DFT results

silver indium ditelluride (P-4m2) was studied in SevenNet-l3i5 (machine-learned potential), where its V/N equals 35.1 Å³ per atom. Experimentally, AgInTe2 (I-42d) has a volume of 33.02 Å³/atom (diffraction).

CuPt-ordered In0.5Ga0.5P (R3m) was studied in optB88-vdW, where its V/N equals 24.2 Å³ per atom.

tetragonal lead titanium oxide (P4mm) (ε_biax = -0.8% in the (001) plane) was studied in DFT-PBEsol, where its V/N equals 12.7 Å³ per atom. Measurements on unstrained PbTiO3 (P4mm) find a volume of 12.63 Å³/atom (diffraction).

BaSr2Zr3O9 (P4/mmm) was studied in rigid-ion Morse (force field), where its V/N equals 14.5 Å³ per atom.